DFT results

According to DD-r²SCANH, orthorhombic ordered Cs0.75Rb0.25I (space group Cmmm) (in the Cs3RbBr4 lattice) has a computed bandgap of 6.55 eV.
According to PET-MAD-S 1.6 (machine-learned potential), orthorhombic Ag4Al3 intermetallic (space group Immm) (biaxially strained by +1% in the (001) plane) has a cell volume per atom of 16.6 Å³/atom.
At the r2SCAN level, Cs2SrCd2S4 (space group C2/m) shows a cell volume per atom of 30.7 Å³/atom.
At the SevenNet-l3i5 (machine-learned potential) level, cubic barium ruthenium aluminum oxide (Ba2RuAlO6) (space group Fm-3m) (remark: not the ground state) shows a cell volume per atom of 12.8 Å³/atom.
According to HISS, Hf3TiCN3 (space group P4/mmm) (on the lattice of Hf3ZrCN3) has a computed bandgap of 0.00 eV.
According to PBEsol, orthorhombic calcium iron oxide (Ca2FeO3) (space group Immm) (in the Sr2FeO3 lattice) has a magnetic moment per atom of 0.45 Bohr magnetons per atom.
At the PBEsol level, rhombohedral ordered Cd0.8Mg0.2S (space group R3m) shows a mh* (harmonic average over directions) of 0.369 mₑ, an isotropic shear modulus μ (Hill approximation) of 17.67 GPa, an E_Hill of 48.30 GPa, a C11 of 90.29 GPa and a C12 of 48.72 GPa.
At the r²SCAN+rVV10 level, cubic calcium lead oxide (Ca3PbO5) (space group P-43m) shows a computed smallest direct gap of 1.117 eV.
According to PBEsol, Al2NP (space group P3m1) (at 4.5 GPa) has a lowest zone-center optical phonon frequency (negative if imaginary) of 54.60 1/cm.
According to HSE06, tetragonal MgHf2Ti intermetallic (space group P4/mmm) has a C13 of 38.67 GPa, a C33 of 149.2 GPa, a C44 of 57.27 GPa, a VRH Poisson's ratio of 0.232, an isotropic aggregate VP of 4.248 km s⁻¹ and a polycrystalline shear wave velocity of 2.511 km s⁻¹.
According to PBEsol, Zr3Si5 (space group P-62m) has a cell volume per atom of 16.4 Å³/atom.
At the HSE06+D3(BJ) level, triclinic Nb2O2IBr3 (space group P1) shows a computed bandgap of 1.76 eV.
At the PBEsol level, tetragonal Nb2RuAg intermetallic (space group P4/mmm) shows a bulk modulus of 213 GPa.
According to HSE06, Sn4SiGe3 (space group P3m1) (remark: without LO-TO splitting) has a maximum zone-center phonon frequency (no LO-TO splitting) of 368 1/cm.
At the MACE-MPA-0 (machine-learned potential) level, monoclinic Sr2PdSn3 intermetallic (space group Cm) shows an isotropic shear modulus μ (Hill approximation) of 17.04 GPa, an E_Hill of 44.84 GPa, a VRH Poisson's ratio of 0.316, an isotropic aggregate VP of 3.184 km s⁻¹, a polycrystalline shear wave velocity of 1.651 km s⁻¹ and a Debye temperature derived from elastic moduli of 180.7 K.
According to LDA, cubic titanium aluminum indium nitride (Ti6AlInN2) (space group Fm-3m) has a cell volume per atom of 13.6 Å³/atom.
At the optB86b-vdW level, hexagonal Ba3B2Ti3O12 (space group P-62m) (biaxially strained by -0.8% in the (0001) plane) shows a computed smallest direct gap of 2.545 eV.
According to LDA, tetragonal magnesium aluminum telluride (MgAl2Te4) (space group I-4) has an effective mass of electrons of 0.39 mₑ.
According to HSE12, trigonal Sn3GeS2Se6 (space group P3m1) (uniaxial [1-100] strain of +2.4%) has a computed bandgap of 0.79 eV.
According to r2SCAN, rhombohedral ytterbium niobium oxide (Yb6NbO12) (space group R-3) (remark: doubtful: two programs disagree under PBEsol) has a formation energy from the elements of -3.15 eV per atom.
At the r2SCAN level, monoclinic Ga2AlPAs2 (space group Cm) shows a lowest zone-center optical phonon frequency (negative if imaginary) of 90.94 1/cm, a mean κ_lat (T = 300 K) of 34.58 W/(m·K) and an isotropic average of the lattice thermal conductivity tensor at room temperature in the absence of isotopic disorder of 35.26 W/(m·K).
At the SevenNet-0 (machine-learned potential) level, orthorhombic Mg2Mn2SiGe (space group Imma) (remark: not the ground state) shows a formation energy from the elements of -0.16 eV per atom.
According to PBEsol, tetragonal Mg2CoAg intermetallic (space group P4/mmm) has a Debye temperature derived from elastic moduli of 338.8 K.
At the PBEsol level, hexagonal calcium gold boride (CaAu3B) (space group P-6m2) shows a cell volume per atom of 17.4 Å³/atom.
Experiment gives Al2O3 (R-3c) a band gap of 8.8 eV. At the evGW@r²SCAN level, monoclinic aluminium oxide (space group C2/m) shows a computed smallest direct gap of 8.187 eV.
Experimentally, Ca3AuN (Pm-3m) has a volume of 22.42 Å³/atom (diffraction). At the HSE03+SOC level, cubic calcium gold nitride (Ca3AuN) (space group Pm-3m) shows a cell volume per atom of 22.4 Å³/atom.
At the PBEsol level, Ca2AuNi2 (space group Immm) (on the lattice of Ca2RhNi2) shows a DOS within ~0.2 eV of EF of 0.567 states/eV per atom, a direction-averaged ωp of 3.889 eV and an orientationally averaged ρλ figure of merit of 15.35 10⁻¹⁶ Ω m².
At the PBEsol level, tetragonal potassium silver selenide (KAgSe) (space group P4/nmm) (remark: without LO-TO splitting) shows a maximum zone-center phonon frequency (no LO-TO splitting) of 149 1/cm.
According to PET-OMAD-S+D3(BJ) (machine-learned potential), orthorhombic LuScTe2BrCl (space group Pmm2) (remark: without LO-TO splitting) has a maximum zone-center phonon frequency (no LO-TO splitting) of 282 1/cm.
According to PBEsol, SrTaN2 (space group R-3m) (on the lattice of CaTaN2) has a phonon-limited in-plane resistivity ρab at room temperature of 20.39 μΩ·cm, a phonon resistivity ρph parallel to c at room temperature of 25.83 μΩ·cm, an e-ph coupling constant of 0.630 and a mean free path le of conduction electrons at room temperature of 5.289 nm.
According to PBEsol, orthorhombic ZnPbHgSnS4 (space group Pmm2) has a cell volume per atom of 21.8 Å³/atom.
At the HSE06 level, orthorhombic potassium thallium sulfide (KTlS3) (space group Cmc21) shows a computed smallest direct gap of 1.740 eV.